Computed values

InGa4P2As3 (R3m), (0001) biaxial strain, ε = +2.4%; HSE06 (remark: without LO-TO splitting); maximum zone-center phonon frequency (no LO-TO splitting) 371 1/cm
HgZn3Se2Te2 (P3m1), uniaxial [11-20] strain of +3%; PBEsol (remark: without LO-TO splitting); maximum zone-center phonon frequency (no LO-TO splitting) 214 1/cm
MgLaPtGe2 (I-4m2); PET-OMat-S (machine-learned potential) (remark: without LO-TO splitting); maximum zone-center phonon frequency (no LO-TO splitting) 290 1/cm
ZrNbAl6 (Cmmm); PBEsol (remark: without LO-TO splitting); maximum zone-center phonon frequency (no LO-TO splitting) 369 1/cm
Al2SnTe (I-42d); PET-MAD-S 1.6 (machine-learned potential) (remark: without LO-TO splitting); maximum zone-center phonon frequency (no LO-TO splitting) 333 1/cm
In3AlP3Sb (R3m), +3.38% shear deformation between [0001] and [11-20]; PBEsol (remark: without LO-TO splitting); maximum zone-center phonon frequency (no LO-TO splitting) 347 1/cm
K5H4Br (Immm); PBEsol (remark: without LO-TO splitting); maximum zone-center phonon frequency (no LO-TO splitting) 705 1/cm
RbInSe (Cmcm), uniaxial [010] strain of +1%; r²SCAN (remark: without LO-TO splitting); maximum zone-center phonon frequency (no LO-TO splitting) 182 1/cm
Zr3NiN (Cmcm); HSE06 (remark: without LO-TO splitting); maximum zone-center phonon frequency (no LO-TO splitting) 508 1/cm
Ga2Al3Sb5 (I-4m2); r²SCAN (remark: without LO-TO splitting); maximum zone-center phonon frequency (no LO-TO splitting) 342 1/cm
SrGeF (R-3m); SevenNet-0+D3(BJ) (machine-learned potential) (remark: without LO-TO splitting); maximum zone-center phonon frequency (no LO-TO splitting) 242 1/cm
Zr4Mo4Al3Ga (Amm2), +2.4% biaxial strain in the (001) plane; r²SCAN (remark: without LO-TO splitting); maximum zone-center phonon frequency (no LO-TO splitting) 346 1/cm
HfIn2Ga (I-4m2), lattice fixed to that of HfIn2Al; PET-OMat-S (machine-learned potential) (remark: without LO-TO splitting); maximum zone-center phonon frequency (no LO-TO splitting) 164 1/cm
YGe2TaO8 (I-4m2); PBEsol (remark: without LO-TO splitting); maximum zone-center phonon frequency (no LO-TO splitting) 883 1/cm
1T-TaS2 (P-3m1), +2.4% uniaxial strain along [11-20]; r2SCAN+D3(BJ) (remark: without LO-TO splitting); maximum zone-center phonon frequency (no LO-TO splitting) 378 1/cm; vs experiment: unstrained TaS2 (2H, P63/mmc): highest zone-centre phonon = 404 cm⁻¹ (single crystal, 300 K, Raman spectroscopy)
AgAlS2 (P3m1), +1% biaxial strain in the (10-10) plane, other dimensions held; HSE06 (remark: without LO-TO splitting); maximum zone-center phonon frequency (no LO-TO splitting) 440 1/cm